formula  space group  case  experiment  functional  remark  result
GaIr₂Mn  P4/mmm  spiral order, spins rotating in 120° steps  -  DFT (LDA)  -  net spin moment 0.00 Bohr magnetons per atom
GaAl4N5  I-4  +1% uniaxial strain along [110]  -  GW (G0W0 from r²SCAN)  -  computed direct band gap 5.195 eV
Co₆FePt  Cmmm  -  -  DFT-r2SCAN  -  volume per atom 11.7 Å³/atom
BeCd₇S₆Se₂  P3m1  -  -  DFT-PBEsol  -  volume per atom 24.1 Å³/atom
FeHgPt₆  P4/mmm  lattice parameters set to FePt₆Zn values  -  DFT-PBEsol  doubtful  E_MCA (positive: easy axis, negative: easy plane) -0.041 meV/atom; MCA energy density (+ easy axis, − easy plane) -0.455 MJ/m³
minium (O₄Pb₃)  -  biaxial ε∥ = +2%, (100) plane  unstrained O4Pb3 (P42/mbc): volume = 18.20 Å³/atom (293 K, diffraction)  DFT-PBEsol  -  volume per atom 18.6 Å³/atom
ordered Cd₀.₇₅Hg₀.₂₅Te  Fmm2  -  Cd0.75Hg0.25Te (alloy, F-43m): optical gap = 1.03 eV (film, electrodeposited, annealed at 300 C, optical absorption)  DFT-HSE06  -  computed energy gap 1.08 eV
CoNi₂PdSi₄  Pm  biaxial ε∥ = +1.5%, (001) plane  -  rev-vdW-DF2  -  computed energy gap 0.00 eV
ClPrS  P4/nmm  shear strain of +2.4% between the [110] and [001] directions  -  DFT-PBEsol  -  mean nearest-neighbour distance 2.806 Å; minimum first-shell distance around Cl 2.877 Å; longest Cl bond length in the first coordination shell 2.950 Å
CoLaPdSb₂  P4/nmm  -  -  DFT-HSE06  doubtful: it includes the strain energy of another functional's geometry  formation enthalpy -0.84 eV atom⁻¹
SeTi  P6₃/mmc  lattice parameters set to TiPo values  -  DFT-r2SCAN  -  computed energy gap 0.00 eV
La2YBiTe2  Imm2  -  -  DFT-PBEsol  -  volume per atom 32.0 Å³/atom
CuPt₅  Amm2  -  -  DFT (LDA)  doubtful: it includes the strain energy of another functional's geometry  energy relative to the Cmmm phase 83.28 meV/atom
TaRu4  I4/m  -  -  MACE-MPA-0 (machine-learned potential)  -  volume per atom 14.7 Å³/atom
NiPt₂Zr  I4/mmm  -  -  rev-vdW-DF2  -  formation enthalpy -0.86 eV atom⁻¹
PtS₁₀Sn₂Ta₂  P-3m1  -  -  rev-vdW-DF2  -  volume per atom 20.7 Å³/atom